Simulation summary

We ran HSEsol on a substitutional chlorine impurity at the oxygen site (site 1 of 4) in AlTaO4 (C2/m) (1 of 24 replaced) and found that its calculated maximum bandgap in the neighbourhood of the Fermi energy is 4.256 eV, its calculated electronic gap between occupied and empty levels is 0.748 eV, its net spin magnetic moment per cell is 1 μ_B and its maximum spin magnetic moment on a single atom is 0.191 μ_B.

We ran PBE0 on a neutral carbon-on-silicon antisite defect in C4Si (R-3m) (70-atom simulation cell) and found that its calculated maximum bandgap in the neighbourhood of the Fermi energy is 2.930 eV and its calculated electronic gap between occupied and empty levels is 2.930 eV.

When a substitutional zinc impurity at the calcium site (site 1 of 2) in Ca2WMoO8 (C2) (1 of 4 replaced) is calculated with HSE06@PBE, the calculated maximum bandgap in the neighbourhood of the Fermi energy is 4.883 eV and the calculated electronic gap between occupied and empty levels is 4.883 eV.

When Mo2Se3Te (P3m1) is calculated with DFT-LDA, the calculated maximum bandgap in the neighbourhood of the Fermi energy is 0.675 eV and the calculated electronic gap between occupied and empty levels is 0.675 eV. Experiment gives Mo2Se3Te (alloy, P63/mmc) an optical gap of 1.42 eV (1 layer, photoluminescence peak).

We ran DFT-LDA on In3GaSe3S (P3m1) ((0001) biaxial strain ε_∥ = -2%, ordered-cell indexing) and found that its calculated maximum bandgap in the neighbourhood of the Fermi energy is 0.636 eV and its calculated electronic gap between occupied and empty levels is 0.636 eV.

When Li2NbAsO6 (R3) is calculated with HSE06@PBE, the calculated maximum bandgap in the neighbourhood of the Fermi energy is 4.815 eV and the calculated electronic gap between occupied and empty levels is 4.815 eV.

We ran r2SCAN+rVV10 on 2H-WS2 and found that its calculated maximum bandgap in the neighbourhood of the Fermi energy is 1.128 eV and its calculated electronic gap between occupied and empty levels is 1.128 eV. Experimentally, it has a band gap of 1.4 eV (layered van der Waals crystal, 300 K, ionic liquid-gated ambipolar transistor transfer curves).

We ran HSE06@PBE on a neutral arsenic-on-aluminum antisite defect (site 2 of 3) in Ga2Al3AsSb4 (Cm) (30-atom simulation cell) and found that its calculated maximum bandgap in the neighbourhood of the Fermi energy is 1.200 eV and its calculated electronic gap between occupied and empty levels is 1.200 eV.

When a substitutional arsenic impurity at the oxygen site in MgO (Fm-3m) (1 of 16 replaced) is calculated with GGA-PBEsol, the calculated maximum bandgap in the neighbourhood of the Fermi energy is 2.658 eV and the calculated electronic gap between occupied and empty levels is 0.000 eV. As measured, undoped MgO (Fm-3m) has a band gap of 7.7 eV (direct, optical).

We ran HSE06@PBE on MgZn3O4 (Pm) and found that its calculated maximum bandgap in the neighbourhood of the Fermi energy is 3.113 eV and its calculated electronic gap between occupied and empty levels is 3.113 eV. In experiments on Mg0.25Zn0.75O (alloy, wurtzite, P63mc), the band gap is 3.8 eV (film, 300 K, optical absorption).

We ran r2SCAN meta-GGA on a substitutional tin impurity at the indium site in cubic InP (F-43m) (1 of 16 replaced) and found that its calculated maximum bandgap in the neighbourhood of the Fermi energy is 0.867 eV and its calculated electronic gap between occupied and empty levels is 0.000 eV. Measurements on undoped InP (sphalerite, F-43m) find a band gap of 1.35 eV (at Γ).

We ran PBE0@PBE on neutral interstitial selenium in CdZn4SSe4 (Cm) (30-atom simulation cell) and found that its calculated maximum bandgap in the neighbourhood of the Fermi energy is 2.723 eV and its calculated electronic gap between occupied and empty levels is 2.723 eV.

When Sc2GaAlO6 (R3) is calculated with HSEsol, the calculated maximum bandgap in the neighbourhood of the Fermi energy is 6.199 eV and the calculated electronic gap between occupied and empty levels is 6.199 eV.

When ZrSiC2 (P3m1) is calculated with HSE06@PBE, the calculated maximum bandgap in the neighbourhood of the Fermi energy is 1.094 eV and the calculated electronic gap between occupied and empty levels is 1.094 eV.

When a substitutional arsenic impurity at the selenium site (next to 3 Cu) in LiNa2CuSe2 (P-6m2) (1 of 18 replaced) is calculated with PW91, the calculated maximum bandgap in the neighbourhood of the Fermi energy is 0.401 eV and the calculated electronic gap between occupied and empty levels is 0.000 eV.

We ran AM05 on rhombohedral BaTiO3 and found that its calculated maximum bandgap in the neighbourhood of the Fermi energy is 2.529 eV and its calculated electronic gap between occupied and empty levels is 2.529 eV. Experiment gives BaTiO3 (P4mm) a band gap of 3.2 eV (undoped).

We ran GGA-PBEsol on N substituting for O in HfO2 (P42/nmc) (1 in 16) and found that its calculated maximum bandgap in the neighbourhood of the Fermi energy is 3.252 eV and its calculated electronic gap between occupied and empty levels is 0.167 eV. As measured, undoped HfO2 (phase not stated) has a band gap of 5.8 eV (approximate value).

We ran GGA-PBEsol on NaMgBO3 (C2/c) and found that its calculated maximum bandgap in the neighbourhood of the Fermi energy is 3.695 eV and its calculated electronic gap between occupied and empty levels is 3.695 eV.

When MgSeO (R3) is calculated with LAK, the calculated maximum bandgap in the neighbourhood of the Fermi energy is 1.984 eV and the calculated electronic gap between occupied and empty levels is 1.984 eV.

We ran PBE+D3(BJ) on a neutral Cs vacancy in CsCaCl3 (Cmmm) (under -1.5% of biaxial strain in the (110) plane (on the ordered crystal's own axes), 30-atom cell) and found that its calculated maximum bandgap in the neighbourhood of the Fermi energy is 5.523 eV and its calculated electronic gap between occupied and empty levels is 0.000 eV.

We ran RPBE on MgCdSn2O6 (R3) and found that its calculated maximum bandgap in the neighbourhood of the Fermi energy is 1.970 eV and its calculated electronic gap between occupied and empty levels is 1.970 eV.

We ran PBE+D3(BJ) on Mg3ZnO4 (Cmmm) and found that its calculated maximum bandgap in the neighbourhood of the Fermi energy is 3.450 eV and its calculated electronic gap between occupied and empty levels is 3.450 eV.

When a neutral N vacancy (next to 2 Al and 4 Sc) in ScAlN2 (P4/mmm) (32-atom cell) is calculated with GGA-PBEsol, the calculated maximum bandgap in the neighbourhood of the Fermi energy is 0.283 eV and the calculated electronic gap between occupied and empty levels is 0.000 eV.

When a substitutional tantalum impurity at the zirconium site (site 2 of 2) in Zr2GeSiO8 (I-4) (1 of 4 replaced) is calculated with GGA-PBE, the calculated maximum bandgap in the neighbourhood of the Fermi energy is 3.200 eV and the calculated electronic gap between occupied and empty levels is 0.304 eV.

When a substitutional arsenic impurity at the antimony site in Sb2O5 (C2/c) (1 of 8 replaced) is calculated with GGA-PBE, the calculated maximum bandgap in the neighbourhood of the Fermi energy is 0.583 eV and the calculated electronic gap between occupied and empty levels is 0.583 eV. In the lab, Sb2O5 (phase not stated) shows a band gap of 3.0 eV (anodic passive film on the metal).

When the neutral gallium vacancy in zinc-blende GaN (F-43m) (32-atom simulation cell) is calculated with HSE06@PBE, the calculated maximum bandgap in the neighbourhood of the Fermi energy is 1.094 eV, the calculated electronic gap between occupied and empty levels is 0.922 eV, the net spin magnetic moment per cell is 3 μ_B and the maximum spin magnetic moment on a single atom is 0.227 μ_B. Measurements on undoped GaN (zincblende, F-43m) find a band gap of 3.3 eV (0 K).

We ran PBE0@PBE on ZnCdTe2 (P-4m2) and found that its calculated maximum bandgap in the neighbourhood of the Fermi energy is 2.658 eV and its calculated electronic gap between occupied and empty levels is 2.658 eV.

When C40 CrSi2 (P6222) is calculated with r2SCAN meta-GGA, the calculated maximum bandgap in the neighbourhood of the Fermi energy is 0.575 eV and the calculated electronic gap between occupied and empty levels is 0.575 eV. Measurements on CrSi2 (P6222) find a band gap of 0.3 eV (approximate value).

When Zr3Si3N8 (R3) is calculated with r2SCAN meta-GGA, the calculated maximum bandgap in the neighbourhood of the Fermi energy is 2.913 eV and the calculated electronic gap between occupied and empty levels is 2.913 eV.

We ran SCAN on the neutral tellurium vacancy in Li2ZrTeO6 (R3) (40-atom simulation cell) and found that its calculated maximum bandgap in the neighbourhood of the Fermi energy is 1.523 eV and its calculated electronic gap between occupied and empty levels is 1.121 eV. In experiments on undoped Li2ZrTeO6 (R3), the band gap is 4.06 eV.

We ran LAK on a two-dimensional structure of Bi4S3Te3 and found that its calculated maximum bandgap in the neighbourhood of the Fermi energy is 0.899 eV and its calculated electronic gap between occupied and empty levels is 0.899 eV.

When ilmenite NiTiO3 (R-3) is calculated with HSE06 hybrid DFT (remark: not the ground state), the calculated maximum bandgap in the neighbourhood of the Fermi energy is 3.901 eV, the calculated electronic gap between occupied and empty levels is 3.901 eV and the maximum spin magnetic moment on a single atom is 1.711 μ_B. In experiments on NiTiO3 (R-3), the ordered moment is 2.25 μB (powder, for Ni, neutron diffraction).